## Zr8Ir5RhFe2 in Cm
DFT-PBEsol results
formation energy from the elements: -0.65 eV per atom

## orthorhombic Pd6Sc3Lu2Y in Immm, no. 71
DFT-PBEsol results
calculated band-gap energy: 0.00 eV

## TaPd6Ni2 in C2/m
DFT (r2SCAN) results
avg. NN distance at the Pd site (12 neighbors): 2.727 angstrom

## LiNbFeSn in F-43m, +0.5% biaxial strain in the (001) plane
optB86b-vdW results
total energy per atom referenced to zero strain: 0.576 meV per atom
half-trace of the in-plane stress tensor (compression negative): 1.287 GPa

## rhombohedral SnPb3MgSe5 in R3m, no. 160
MACE-MPA-0 (machine-learned potential) results
Hill-averaged shear modulus GH: 21.12 GPa
E_VRH: 55.13 GPa
elastic modulus C11: 69.80 GPa
elastic modulus C12: 31.31 GPa
elastic modulus C13: 37.78 GPa
elastic modulus C33: 71.68 GPa

## rhombohedral NiCoVSi3 in R3m, no. 160, +1.5% [1-100] uniaxial strain
DFT-PBEsol results
mean atomic volume: 13.0 Å3/atom

## pyrochlore indium germanate
DFT (r2SCAN) results
mean atomic volume: 10.5 Å3/atom
expt.: In2Ge2O7 (C2/m): volume = 12.73 Å³/atom (300 K, diffraction)

## orthorhombic ordered Mg0.5Hg0.5Te in Pmn21, no. 31
PET-OMAD-S (machine-learned potential) results
remark: without LO-TO splitting
highest-frequency Γ mode without LO–TO splitting: 256 cm^-1

## RbZnP in P-6m2
DFT-PBEsol results
average electron effective mass: 0.14 m_e

## Cs4CdIn2Cl12 in R-3m
MS0 results
mean atomic volume: 30.9 Å3/atom

## trigonal ytterbium oxyselenide in P-3m1, no. 164, pressurized to 3 GPa
DFT-PBEsol results
remark: 4f levels left out
hole effective mass (harmonic mean over directions): 0.552 m_e
Hill-averaged shear modulus GH: 77.97 GPa
E_VRH: 198.2 GPa
elastic modulus C11: 237.9 GPa
elastic modulus C12: 108.6 GPa

## tetragonal Al5CoRu5Ti in I-4m2, no. 119
rSCAN results
density of states within about 0.4 eV of the Fermi energy: 0.634 states/eV per atom

## trigonal PtCo8Nb3 in P3m1, no. 156, pressurized to 12 GPa
DFT (r2SCAN) results
remark: doubtful: the average over energy may be far from the value at the Fermi level itself, and can even change the other way
density of states within about 0.4 eV of the Fermi energy: 1.095 states/eV per atom
spin polarization ratio near the Fermi energy: -25.90 %

## cinnabar-type HgSe in P3221, at 2 GPa
rev-vdW-DF2 results
lowest zone-centre optic mode frequency (negative when imaginary): 32.88 cm^-1

## orthorhombic RuMo2Nb3 in Cmmm, no. 65
DFT-PBEsol results
mean atomic volume: 16.0 Å3/atom

## hexagonal Ni7Pt in P-6m2, no. 187, +1.5% [11-20] uniaxial strain, lateral dimensions fixed
MEAM (force field) results
total energy per atom referenced to zero strain: 2.384 meV per atom
uniaxial normal stress (compression negative): 4.289 GPa

## tetragonal CdSr2O3 in I4/mmm, no. 139
vdW-DF-C09 results
Hill-averaged shear modulus GH: 61.49 GPa
E_VRH: 155.1 GPa
elastic modulus C11: 180.5 GPa
elastic modulus C12: 80.89 GPa
elastic modulus C13: 57.15 GPa

## FeBr3 in R-3
DFT (r2SCAN) results
remark: not the ground state
largest local spin magnetic moment μ_spin: 3.904 μB
expt.: ordered moment = 4.9 μB (single crystal, for Fe, 4.8 K, single-crystal neutron diffraction)

## tetragonal Co7GeSi6 in P4/mmm, no. 123
SevenNet-0 (machine-learned potential) results
lowest zone-centre optic mode frequency (negative when imaginary): -43.20 cm^-1

## tetragonal Ir8Fe in I4/mmm, no. 139
PET-OMat-S (machine-learned potential) results
bulk modulus: 258 GPa

## hexagonal Sn2InNi9 in P-6m2, no. 187
DFT (LDA) results
remark: doubtful: it includes the strain energy of another functional's geometry
formation energy from the elements: 0.34 eV per atom

## Ti4CoSe8 in C2/m
PET-OMat-S (machine-learned potential) results
remark: without LO-TO splitting
highest-frequency Γ mode without LO–TO splitting: 311 cm^-1

## monoclinic Fe2Mn2Sc4Si3Ge in Pm, no. 6
hybrid DFT (HSE06) results
density of states within about 0.4 eV of the Fermi energy: 0.325 states/eV per atom
spin polarization ratio near the Fermi energy: -38.57 %
largest local spin magnetic moment μ_spin: 3.944 μB

## SrMnNiSi2 in C2
PET-OMat-S (machine-learned potential) results
formation energy from the elements: -0.43 eV per atom

## tetragonal NiFe2W in P4/mmm, no. 123, -0.8% (001) biaxial strain
DFT-PBEsol results
density of states within about 0.2 eV of the Fermi energy: 0.831 states/eV per atom
average Fermi velocity: 2.631 10⁵ m/s
spin polarization ratio near the Fermi energy: -33.59 %
largest local spin magnetic moment μ_spin: 1.008 μB
magnetocrystalline anisotropy per atom (positive favours an easy axis over an easy plane): 0.100 meV per atom
magnetocrystalline anisotropy energy per unit volume (positive values favor an easy axis): 1.403 MJ/m³

## tetragonal Co2RhInC in P4/mmm, no. 123, with the lattice vectors of MgRhCo2C
DFT (LDA) results
density of states within about 0.2 eV of the Fermi energy: 0.454 states/eV per atom
largest local spin magnetic moment μ_spin: 0.000 μB

## orthorhombic Al6IrNi3Pt2 in Amm2, no. 38
DFT (LDA) results
density of states within about 0.4 eV of the Fermi energy: 0.406 states/eV per atom

## MgZr8 in P6/mmm
DFT-PBEsol results
elastic modulus C33: 195.9 GPa
elastic modulus C44: 36.52 GPa
Voigt-Reuss-Hill Poisson ratio ν_VRH: 0.274
longitudinal wave velocity of the polycrystalline aggregate: 5.002 km/s
polycrystalline shear wave velocity: 2.792 km/s
Debye temperature derived from elastic moduli: 330.8 K

## orthorhombic Ni5Mn in Cmmm, no. 65
DFT (r2SCAN) results
calculated band-gap energy: 0.00 eV

## Heusler GaRu2V
DFT (r2SCAN) results
density of states within about 0.4 eV of the Fermi energy: 0.241 states/eV per atom

## YLuC3N6 in Cm
PET-OMAD-S (machine-learned potential) results
remark: without LO-TO splitting
highest-frequency Γ mode without LO–TO splitting: 2085 cm^-1

## cubic antiperovskite Sr3SiO
MACE-MPA-0 (machine-learned potential) results
bulk modulus: 45 GPa